Calculated properties

Ba6MgLi [I4/mmm, tetragonal] was studied in MS-B86bl (remark: doubtful: it includes the strain energy of another functional's geometry), where its formation enthalpy equals 0.0 eV per atom.
CaCr2O5 [P21/m, monoclinic] was studied in HSE06 (remark: not the ground state), where its magnetization M equals 0.0 μ_B/atom.
LaFe2CoC [P4/mmm] was studied in rVV10 (remark: doubtful: the result may owe much to the strain of another method's geometry), where its magnetization M equals 0.4 μ_B/atom.
Pd4In3Sn2Sb [P3m1, trigonal] was studied in revTPSS (remark: doubtful: it includes the strain energy of another functional's geometry), where its formation enthalpy equals -0.4 eV per atom.
Within r²SCAN, Pt2ZrTeSe5 [Cm] (remark: without LO-TO splitting) is found to have a top zone-centre optical mode of 261 cm^-1.
Pt3Ag2Cu2 [I4mm, tetragonal] was studied in r²SCAN, where its formation enthalpy equals 0.0 eV per atom.
Within PET-OMat-S (machine-learned potential), HfTa3Nb4 [I41/amd, tetragonal] is found to have a Voigt–Reuss–Hill shear modulus of 19.56 GPa, a Young's modulus (Voigt–Reuss–Hill average) of 56.34 GPa, a highest Γ-point phonon frequency of the simulation cell of 179.0 cm^-1, an energy relative to the ordered P4/mmm structure of -1.898 meV atom⁻¹, a Poisson's ratio (Hill) of 0.440 and a polycrystalline longitudinal sound velocity of 3.884 km/s.
aluminum orthoarsenate [C2221, orthorhombic] (under biaxial strain of -3% in the (001) plane, other dimensions fixed) was studied in HSE06, where its electron effective mass m* equals 0.52 mₑ.
Ti5Ir6Al [Immm] was studied in vdW-DF3-opt2, where its DOS near E_F (about ±0.4 eV) equals 0.665 states/eV per atom.
C8H10N2 [P21/c] was studied in GW (G0W0@PBEsol), where its calculated min. direct gap equals 9.546 eV.
Within r2SCANh, Sr3Hf2S7 [I4/mmm, tetragonal] (same cell size and shape as Ba3Hf2S7) is found to have a calculated electronic band gap of 1.5 eV.
Within r²SCAN, Ba2GdSbO6 [Fm-3m] is found to have a formation enthalpy of -3.0 eV per atom.
L12 Mn3Ge [Pm-3m] was studied in r²SCAN, where its magnetization M equals 2.3 μ_B/atom. As measured, Mn3Ge (D0_22, I4/mmm) has a saturation moment per atom of 0.23 μB (298 K, composition Mn3.4Ge).
Within PBEsol, WCo2Cu [I4/mmm] is found to have a B_0 of 279 GPa.
pyrite-type ruthenium diselenide was studied in optB88-vdW, where its Voigt–Reuss–Hill shear modulus equals 90.10 GPa, its Young's modulus (Voigt–Reuss–Hill average) equals 220.6 GPa, its second-order elastic constant C11 equals 294.7 GPa, its second-order elastic constant C12 equals 52.64 GPa and its second-order elastic constant C44 equals 73.84 GPa.
FePdCu2 [I-4m2] was studied in HSE06, where its calculated electronic band gap equals 0.0 eV.
HgIn4Sb4Se [R3m, rhombohedral] (+1.6% [11-20] uniaxial strain, lateral dimensions fixed) was studied in SOGGA, where its total energy per atom referenced to zero strain equals 1.821 meV atom⁻¹ and its uniaxial stress σ (positive in tension) equals 1.116 GPa.
Within LDA, Cr4TiSe8 [P-3m1] (remark: doubtful: it includes the strain energy of another functional's geometry) is found to have a formation enthalpy of -0.5 eV per atom.
CdHgZn4O6 [P3m1] was studied in PBEsol, where its second-order elastic constant C44 equals 13.05 GPa, its Poisson's ratio (Hill) equals 0.412, its polycrystalline longitudinal sound velocity equals 4.672 km/s, its polycrystalline transverse sound velocity equals 1.811 km/s and its Debye temperature Θ_D from the average sound velocity equals 257.8 K.
Within PBEsol, HfCr2N [Amm2, orthorhombic] is found to have a volume per atom of 13 Å3/atom.
Within PET-OMat-S (machine-learned potential), RuAu5 [C2/m, monoclinic] is found to have a B_0 of 144 GPa.
AuCd-type MoPt ((001) in-plane biaxial strain of +3%) was studied in mBEEF, where its volume per atom equals 15 Å3/atom.
Na3AuTe2 [I4132, cubic] (+3.6% [111] uniaxial strain, lateral dimensions fixed) was studied in r²SCAN, where its total energy per atom referenced to zero strain equals 3.175 meV atom⁻¹ and its uniaxial stress σ (positive in tension) equals 1.005 GPa.
Within PET-OMat-S (machine-learned potential), indium metal [I4/mmm, tetragonal] ([001] axis strained uniaxially by +2%) is found to have a volume per atom of 27 Å3/atom. In experiments on unstrained In (I4/mmm), the volume is 26.02 Å³/atom (diffraction).